Crystal, Space group, Case, Method, Remark, Result, lab value
MoCo2, Cmcm, at 20 GPa, MACE-MPA-0 (machine-learned potential), without LO-TO splitting, highest optical phonon frequency at Γ 280 cm⁻¹, -
orthorhombic Cu2GeSSe2, "Cmc21, #36", -, rev-vdW-DF2, doubtful: the gap is so narrow that the bands may be crossed or inverted, theoretical E_g (direct) 0.088 eV, -
trigonal InHgRbF6, "P312, #149", in the unit cell of RbHgScF6, HSE, -, theoretical energy band gap 4.99 eV, -
rhombohedral Zn2HgCdS4, "R3m, #160", -4.5% [11-20] uniaxial strain, Stillinger-Weber (force field), -, min. optical phonon freq. at Γ (imag. as negative) 45.96 cm⁻¹, -
rhombohedral Hg2SeTe, "R3m, #160", under biaxial strain of +4.5% in the (11-20) plane, r²SCAN, -, volume per atom 34.1 A^3/atom, -
hexagonal GaCu2Ti, "P63/mmc, #194", -, GGA-PBEsol, -, min. optical phonon freq. at Γ (imag. as negative) 94.19 cm⁻¹; basal-plane resistivity due to electron-phonon scattering at 300 K 34.33 micro-ohm cm; phonon contribution to the c-axis resistivity at 300 K 36.34 micro-ohm cm; electron-phonon coupling parameter 0.301; electron MFP at 300 K 5.218 nm, -
trigonal Ga3Ag2, "P-3m1, #164", -, PBEsol+SOC, -, electronic DOS in a window of about ±0.2 eV centered on the Fermi energy 0.404 states/eV per atom, -
tetragonal Ga4AuRu2, "I4/mmm, #139", -, BEEF-vdW, -, electronic DOS in a window of about ±0.2 eV centered on the Fermi energy 0.570 states/eV per atom, -
trigonal Li2GeSTe2, "P3m1, #156", -, GGA-PBEsol, -, min. optical phonon freq. at Γ (imag. as negative) 47.47 cm⁻¹, -
Cs2AsF5, I4mm, -, SCAN+rVV10, -, average electron effective mass 1.56 m0, -
AgGaSTe, I212121, -, r2SCAN+D3(BJ)-ATM, -, theoretical E_g (direct) 1.138 eV, -
cubic AgPtMg2, "Fm-3m, #225", -, r²SCAN, -, unit cell dimension a 6.420 Å; calculated density 8.824 g/cc; nearest-neighbor distance averaged over all atoms 2.780 Å, -
trigonal Cu2HfSc2, "P-3m1, #164", -, GGA-PBEsol, -, electronic DOS in a window of about ±0.2 eV centered on the Fermi energy 1.177 states/eV per atom; G_Hill 28.74 GPa; VRH Young's modulus 77.90 GPa; C11 130.6 GPa; C12 92.89 GPa; C13 58.40 GPa, -
monoclinic Cu2SiS3, "Cc, #9", -, GGA-PBEsol, doubtful, average electronic part of the relative permittivity 9.329; long-wavelength index of refraction (isotropic average) 3.054, -
α-GeTe, "R3m, #160", -, GGA-PBEsol, -, volume per atom 26.2 A^3/atom, GeTe (Fm-3m): volume = 27.27 Å³/atom (diffraction)
trigonal ZnCd5Se3Te3, "P3m1, #156", -, GGA-PBEsol, -, ΔH_f -0.46 eV per atom, -
monoclinic In2BAlSb4, "Pm, #6", -, r²SCAN, -, electronic DOS in a window of about ±0.2 eV centered on the Fermi energy 0.064 states/eV per atom, -
Pt2InZn, Pmmm, -, GGA-PBEsol, -, bulk modulus B 185 GPa, -
tetragonal In5P2Sb3, "I-4m2, #119", -, optB86b-vdW, doubtful: it includes the strain energy of another functional's geometry, ΔH_f -0.07 eV per atom, -
tetragonal NiAuP, "P4/nmm, #129", -, r²SCAN, -, volume per atom 14.4 A^3/atom, -
monoclinic Cd2Cs2SPo2, "C2/m, #12", "+3% uniaxial deformation along [001], cell otherwise fixed", HSE, -, min. optical phonon freq. at Γ (imag. as negative) 30.14 cm⁻¹, -
MgScZr2, P4mm, -, MACE-MPA-0 (machine-learned potential), -, C44 51.80 GPa; Hill-averaged Poisson ratio 0.277; longitudinal sound velocity v_l (polycrystalline) 4.707 km/s; aggregate shear-wave velocity V_S 2.616 km/s; θ_D from the mean sound velocity 304.8 K, -
hexagonal Nb2TaN3, "P63/mmc, #194", -, vdW-DF3-opt2, -, electronic DOS in a window of about ±0.4 eV centered on the Fermi energy 0.215 states/eV per atom, -
orthorhombic GaV5, "Cmmm, #65", -, MS-B86bl, -, volume per atom 13.5 A^3/atom, -